Calculated properties

[r2SCAN+rVV10] CdAlSbS (Pca2_1): magnetic moment = 0.0 Bohr magnetons per atom
[r2SCAN+U] CaMn16O32 (Pm): formation enthalpy = -1.9 eV atom⁻¹
[HSE06] GeSi7 (P1): calculated Eg = 1.1 eV
[LAK] KZnP (P6_3/mmc): V/N = 25 Å³ per atom; vs measured: volume 24.48 Å³/atom (diffraction)
[r²SCAN] NbZn6 (Fm-3m): maximum local moment m_max = 0.69 μB, saturation magnetic polarisation Js = 0.13 T, magnitude of the spin polarisation P at the Fermi energy = 73 %, lowest energy among non-FM spin configurations, referenced to FM = 65.3 meV per magnetic atom
[r²SCAN] LaZnSn (P6_3/mmc), (10-13) facet: surface energy per unit area = 1.0 J/m^2
[r²SCAN] Ti5Fe4Sb4 (R3m): maximum local moment m_max = 1.91 μB, saturation magnetic polarisation Js = 0.00 T, magnitude of the spin polarisation P at the Fermi energy = 0.00 %
[r2SCAN+rVV10] BaPd2Sn (Pmmn): bulk elastic modulus = 56 GPa